1. Zr3GeO8 (I-42m): LDA cell volume per atom 10.6 A^3/atom; vs measured: volume = 10.91 Å³/atom (diffraction)
2. Pt2GeSi (P4/mmm), on the lattice of Ru2GeSi: PBE (remark: doubtful) mean carrier speed at the Fermi energy 9.780 10⁵ m/s
3. CdSnO3 (R32), +3% biaxial strain in the (0001) plane, other dimensions held: PBEsol direction-averaged in-plane stress σip (positive for tension) 10.10 GPa
4. CSi7 (R3): PET-OMat-S (machine-learned potential) cell volume per atom 15.9 A^3/atom
5. Na4SrSe2F2 (P4/mmm), on the lattice of Na4SrTe2F2: r2SCAN+D3(BJ) calculated smallest direct gap 1.848 eV
6. Hf2Zr2NbN5 (R3m), -3% biaxial strain in the (0001) plane: SevenNet-0 (machine-learned potential) E(ε) − E(0) 20.25 meV/atom, direction-averaged in-plane stress σip (positive for tension) -9.314 GPa
7. Zr5C3Si2 (R-3m), at 6 GPa: r2SCAN cell volume per atom 15.1 A^3/atom
8. In2Ga2P3Sb (Amm2): PBEsol B0 64 GPa
9. ZrMoN2 (P-6m2), +1% biaxial strain in the (0001) plane: MACE-MPA-0 (machine-learned potential) E(ε) − E(0) 3.475 meV/atom, direction-averaged in-plane stress σip (positive for tension) 4.855 GPa
10. W3Mo5N8 (C2/m), -1% uniaxial strain along [001]: r2SCAN c 9.774 Å
11. SnGeO4 (P21/c), +3% biaxial strain in the (001) plane: MACE-MPA-0 (machine-learned potential) E(ε) − E(0) 17.59 meV/atom, direction-averaged in-plane stress σip (positive for tension) 7.887 GPa
12. GaInNSb (R3m): optB86b-vdW (remark: doubtful) mean carrier speed at the Fermi energy 8.787 10⁵ m/s
13. WHfSi2 (Pmc21): PBEsol cell volume per atom 15.3 A^3/atom
14. InP (P63mc), at 10 GPa: PBE (remark: without LO-TO splitting) highest Γ-point phonon frequency 372 cm-1; vs measured: InP (zinc blende (B3), F-43m) at ambient pressure: highest zone-centre phonon = 306.9 cm⁻¹ (confocal micro-Raman)
15. cuprite (Cu2O), -1.5% uniaxial strain along [111]: PBE+U wavenumber of the lowest-lying optical phonon at the Brillouin zone centre (negative if imaginary) 56.04 cm-1
16. SnSi2O6 (C2): PBE calculated bandgap 3.43 eV
17. Pb2TiNbO6 (P4/mmm): PBE (remark: doubtful: it includes the strain energy of another functional's geometry) formation energy from the elements -2.20 eV atom⁻¹
18. Mo5RuAl2 (P-4m2), +0.8% biaxial strain in the (110) plane: PBE (remark: doubtful) electronic density of states near the Fermi level (within about 0.2 eV) 0.598 states/eV per atom
19. Zn2NBr (Pnma), +2.4% biaxial strain in the (100) plane: HSE06@PBE calculated smallest direct gap 2.846 eV; vs measured: unstrained Zn2NBr (Pna21): band gap = 3.28 eV
20. RuPtPd4Si6 (I-42m): PBE electronic density of states near the Fermi level (within about 0.4 eV) 0.569 states/eV per atom
21. In3PAsSb (Cm): r2SCAN (remark: doubtful: so small a gap may close between the k-points) calculated bandgap 0.07 eV
22. thiospinel Co3S4, +1.5% uniaxial strain along [001]: r2SCAN cell volume per atom 14.2 A^3/atom; vs measured: unstrained Co3S4 (Fd-3m): volume = 14.84 Å³/atom (diffraction)
23. Rh5CoAl6 (Cmmm): PET-OMat-S (machine-learned potential) wavenumber of the lowest-lying optical phonon at the Brillouin zone centre (negative if imaginary) 133.8 cm-1
24. α-BiB3O6, +2.25% biaxial strain in the (100) plane: mBJ electron effective mass 1.26 m_e